SnSrHf2O6 (P4/mmm), at 3 GPa by TPSS -> calculated band gap 3.12 eV
In2BP2As (#156) by r2SCAN meta-GGA -> density 4.783 g/cm³, mean distance to the nearest neighbour 2.295 Å, lattice constant a 3.923 Å, lattice constant c 9.828 Å, mean distance from the B site to its 4 nearest neighbours 2.241 Å
MgZn3O4 (Pm-3m) by DFT (PBEsol) -> calculated band gap 0.95 eV [experiment: Mg0.25Zn0.75O (alloy, wurtzite, P63mc): band gap 3.8 eV (film, 300 K, optical absorption)]
BiSb3SeTe5 (#8) by MACE-MPA-0+D3(BJ) (machine-learned potential) (remark: without LO-TO splitting) -> highest zone-center phonon frequency 173 cm⁻¹
Ag5CuIn2 (Pm) by PET-MAD-S 1.6 (machine-learned potential) -> volume 17.6 Å³ per atom
SrHF (#216) by r2SCAN meta-GGA -> calculated band gap 4.93 eV
Mg2ZrHfS6 (#146) by DFT (PBE) -> calculated band gap 1.67 eV
TiZrCN (#123), -1.5% uniaxial strain parallel to [100] by DFT (PBEsol) -> volume 11.0 Å³ per atom
GaIn2BN4 (#8), P = 2 GPa by DFT (PBE) -> calculated smallest direct gap 0.377 eV
ThGe2 (#141), (001) biaxial strain, ε = -2.25% by SevenNet-0 (machine-learned potential) -> energy relative to the unstrained cell 8.488 meV/atom, mean in-plane stress, positive in tension -2.731 GPa
PtRuGeSi (#6) by DFT (PBEsol) -> density 11.25 g/cm³, mean distance to the nearest neighbour 2.445 Å, lattice constant a 5.729 Å, lattice constant b 3.199 Å, lattice constant c 6.390 Å, β of the conventional cell 90.09 °
ZnSiO3 (#12) by DFT (PBEsol) (remark: doubtful: it includes the strain energy of another functional's geometry) -> formation energy -2.13 eV per atom [experiment: ZnSiO3 (phase not stated): formation enthalpy -1260 kJ/mol (298 K)]